Q: What does GGA-PBEsol give for YScInN3 (space group Imm2)?
A: The volume is 12.7 Å³ per atom.

Q: What does PET-OMAD-S (machine-learned potential) give for Ba<sub>3</sub>NBi (space group P6<sub>3</sub>/mmc, hexagonal)?
A: The volume is 33.4 Å³ per atom.

Task: estimate the GGA-PBEsol result for CaInAlO4 (space group R3m).
Answer: volume 12.5 Å³ per atom

Q: What does PET-MAD-S 1.6 (machine-learned potential) give for SrCd2Sb2 (space group P-3m1)?
A: The volume is 30.7 Å³ per atom.
Measurements on SrCd2Sb2 (P-3m1) find a volume of 30.04 Å³/atom (diffraction).

Q: What does GGA-PBEsol give for zinc-blende InSb?
A: The volume is 34.7 Å³ per atom.
Measurements on it find a volume of 33.85 Å³/atom (diffraction).

Task: estimate the SevenNet-0 (machine-learned potential) result for GdYIn<sub>2</sub>O<sub>6</sub> (space group Cm, monoclinic).
Answer: volume 14.8 Å³ per atom

Task: estimate the r²SCAN result for Y<sub>3</sub>ScPt<sub>4</sub>Bi<sub>4</sub> (space group P-43m, cubic).
Answer: volume 24.5 Å³ per atom

Q: What does SevenNet-l3i5 (machine-learned potential) give for InAlPSb (space group Pm, monoclinic)?
A: The volume is 28.1 Å³ per atom.